Experiment gives Ni2MnGa (Fm-3m) a bulk modulus of 133 GPa. According to DFT-PBEsol, cubic Heusler Ni2MnGa has a bulk modulus B0 of 181 GPa.

According to DFT-PBEsol, MgNiH2 [P4/mmm] has an a-axis length of 3.252 Å, a lattice parameter c of 3.152 Å, a ρ of 4.235 g/cm^3, an average nearest-neighbour interatomic distance of 1.786 Å, a shortest Ni–neighbor distance in the first coordination shell of 1.626 Å and a longest Ni–X distance (X = first-shell neighbor) of 1.626 Å.

According to DFT-r2SCAN, O6 Pb2 Sn1 Zr1 [Fm-3m, no. 225] has a me* of 0.30 m_e.

According to DFT-PBEsol, a two-dimensional (2D) nanosheet of Sb1 Se4 V1 (uniaxial strain εyy = -0.8%, y in-plane and ⊥ shortest lattice vector) has an E_vac − EF of 5.25 eV.

At the DFT (LDA) level, ZnPbSTe [R3m] (remark: doubtful: it relaxed to a cell whose proportions differ from the given one's by over 8%) shows a Hill shear modulus of 23.27 GPa, a Young's modulus (Voigt–Reuss–Hill average) of 62.44 GPa, a second-order elastic constant C11 of 97.36 GPa, a second-order elastic constant C12 of 51.45 GPa, a second-order elastic constant C13 of 53.67 GPa and a second-order elastic constant C33 of 81.87 GPa.

At the DFT-PBE level, Ge1 Hf1 O8 Si1 Zr1 [I-4m2, no. 119] ((001) in-plane biaxial strain of +1.2%) shows an a-axis length of 6.795 Å, a lattice parameter c of 6.118 Å, a ρ of 5.860 g/cm^3, an average nearest-neighbour interatomic distance of 1.783 Å, a shortest O–neighbor distance in the first coordination shell of 1.650 Å and a longest O–X distance (X = first-shell neighbor) of 1.760 Å.

According to DFT-PBE, ordered Cd0.75Zn0.25Se [P3m1, no. 156] has an average volume per atom of 28.3 Å3/atom.

According to MS2, Ge2 Sb2 Sn1 Te6 [R3m, no. 160] (remark: doubtful: it includes the strain energy of another functional's geometry) has an enthalpy of formation of -0.10 eV per atom.

In experiments on Rh (Fm-3m), the volume is 13.75 Å³/atom (diffraction). According to DFT-r2SCAN, fcc elemental rhodium has an average volume per atom of 13.8 Å3/atom.

At the MACE-MPA-0 (machine-learned potential) level, Hf1 O6 Sr2 Zr1 [P4/mmm, no. 123] shows an enthalpy of formation of -3.44 eV per atom.

According to DFT (LDA), LiLaIn6 [P4/mmm] (+3% uniaxial strain along [110], other dimensions held) has a DOS near EF (about ±0.2 eV) of 0.503 states/eV per atom.

According to DFT-r2SCAN, Lu1 Nb1 O6 Pb2 [P4/mmm, no. 123] has an enthalpy of formation of -2.42 eV per atom.